Computed values

Task: estimate the optB86b-vdW result for Pb5S2I6 [C2/m, no. 12].
Answer: computed bandgap energy 1.7 eV
As measured, Pb5S2I6 (C2/m) has an optical gap of 2.0 eV (approximate value, reflection spectra).

Q: What does r2SCAN+D4 give for rhombohedral Sb?
A: The computed bandgap energy is 0.0 eV.
In the lab, Sb (amorphous) shows a band gap of 0.1 eV.

Task: estimate the HISS result for cubic RuSe2 (r2SCAN-optimized structure).
Answer: computed bandgap energy 1.7 eV
Experiment gives it a band gap of 0.9 eV.

Q: What does OFR2 give for wurtzite-stannite Cu2MgSiS4?
A: The computed bandgap energy is 1.9 eV.
When it is measured, the band gap is 3.2 eV (orthorhombic).

Q: What does r2SCAN0 give for pyrite-type RhSe2?
A: The computed bandgap energy is 0.0 eV.
In the lab, RhSe2 (phase not stated) shows an optical gap of 0.6 eV (298 K).

Q: What does G0W0@r2SCAN, plus r2SCAN's shift by spin-orbit coupling give for KSb5S8 [Pc, no. 7] (at the r2SCAN+rVV10 geometry)?
A: The computed bandgap energy is 2.3 eV.
In the lab, it shows an optical gap of 1.82 eV (crystalline).

Task: estimate the CAM-B3LYP result for wurtz-stannite AgCd2GaS4 (r2SCAN-optimized structure).
Answer: computed bandgap energy 4.8 eV
In experiments on AgCd2GaS4 (Pmn21), the band gap is 2.15 eV (300 K).

Q: What does DFT-HSE06 give for zircon-type YCrO4?
A: The computed bandgap energy is 2.2 eV.

Q: What does GLLB-SC give for spinel Si3N4 (r2SCAN-optimized structure)?
A: The computed bandgap energy is 5.9 eV.
Measurements on Si3N4 (Fd-3m) find a band gap of 4.8 eV (c (cubic)).

Q: What does CAM-B3LYP give for Cu2ZnSnS4 [I-4, no. 82] (r2SCAN-optimized structure)?
A: The computed bandgap energy is 4.0 eV.

Q: What does G0W0@HSE06 give for Li4GeS4 [Pnma, no. 62] (r2SCAN-optimized structure)?
A: The computed bandgap energy is 4.8 eV.
Measurements on it find a band gap of 4.13 eV (orthorhombic).

Task: estimate the DFT-HSE06 result for orthorhombic CaTa2O6.
Answer: computed bandgap energy 5.1 eV
Experimentally, CaTa2O6 (phase not stated) has a band gap of 4.0 eV.

Q: What does PBE0 give for TlBiS2 [R-3m]?
A: The computed bandgap energy is 1.6 eV.
When it is measured, the band gap is 0.4 eV.

Q: What does B3LYP give for Rb2In2(Te4O10)(TeO3)2 [P-1]?
A: The computed bandgap energy is 4.7 eV.

Q: What does G0W0@HSE06 give for CdIn2S4 [Fd-3m] (on the r2SCAN structure)?
A: The computed bandgap energy is 2.6 eV.
When it is measured, the band gap is 2.3 eV (spinel).

Q: What does DFT-r2SCAN give for HgF [I4/mmm, no. 139]?
A: The computed bandgap energy is 1.9 eV.